crystal & space group & functional & band gap E$_{g}$ neglecting spin-orbit coupling (r2SCAN) [eV] & expt. \\
\hline
C2H6CsF2Ga & C2/c & r²SCAN & 5.25 & - \\
AlH$_{8}$LaLi$_{2}$ & P$\bar{1}$ & r²SCAN & 2.23 & - \\
Tl2TeF & C2/m & r²SCAN & 1.20 & - \\
FO$_{4}$RbS & P$\bar{1}$ & r²SCAN & 3.53 & - \\
Bi$_{4}$Sn$_{3}$ & P$\bar{4}$3m & r²SCAN & 0.16 & - \\
ILiO$_{6}$Pt & P$\bar{3}$1c & r²SCAN & 2.50 & - \\
Br$_{4}$CaLiRb & P2$_{1}$/m & r²SCAN & 4.90 & - \\
KSbZn & P$\bar{6}$m2 & r²SCAN & 0.93 & - \\
LiI & P63mc & r²SCAN & 5.14 & LiI (P63mc): optical gap 6.12 eV (film, exciton spectrum) \\
Bi$_{2}$Mg$_{2}$Pb & P$\bar{3}$m1 & r²SCAN & 0.63 & - \\
double perovskite La$_{2}$NaO$_{6}$Ta & - & r²SCAN & 4.54 & - \\
AuBaTe$_{3}$Y & P2$_{1}$/m & r²SCAN & 0.58 & - \\
Br$_{6}$Cs$_{2}$Cu$_{2}$Ge & C2/m & r²SCAN & 1.15 & - \\
Ta3SBr7 & Cm & r²SCAN & 1.00 & - \\
Cs2AgNbO4 & I-4 & r²SCAN & 2.96 & - \\
Cl$_{4}$PbSn & P2$_{1}$/c & r²SCAN & 2.88 & - \\
Li2BeCl4 & Pnma & r²SCAN & 7.21 & - \\
KSnO(AsO4) & Pna21 & r²SCAN & 3.16 & - \\
ordered Mg$_{0.5}$Cd$_{0.5}$S & I$\bar{4}$2d & r²SCAN & 2.71 & - \\
I$_{8}$Na$_{6}$Pb & Fm$\bar{3}$m & r²SCAN & 3.58 & - \\
C$_{4}$H$_{2}$Ag$_{2}$O$_{4}$ & P2$_{1}$/c & r²SCAN & 1.98 & - \\
C$_{19}$H$_{14}$Cl$_{2}$N$_{2}$O & P$\bar{1}$ & r²SCAN & 1.90 & - \\
BiNbO$_{4}$ & C2/c & r²SCAN & 2.94 & BiNbO4 (phase not stated): band gap 2.6 eV \\
Ba$_{2}$InOSb & P2$_{1}$/m & r²SCAN & 0.39 & - \\